DFT results

## 2H-MoTe$_2$, +2% biaxial strain parallel to (0001), zero out-of-plane strain
rev-vdW-DF2 results
energy difference ΔE with respect to the unstrained lattice: 8.574 meV/atom
mean in-plane stress (negative in compression): 2.890 GPa

## BaAgO2 (space group P4/mmm)
MACE-MPA-0 (machine-learned potential) results
average volume per atom: 17.6 Å³/atom

## BiAsO$_4$ (space group I4$_1$/a)
HSE06 results
remark: doubtful: two programs disagree under PBEsol
mean distance d$_{avg}$ of the 4 nearest atoms from the As site: 1.696 Å

## Ti$_2$Ni (space group I4/mmm)
HSE06 results
average volume per atom: 14.4 Å³/atom
expt.: Ti2Ni (Fd-3m): volume 14.94 Å³/atom (diffraction)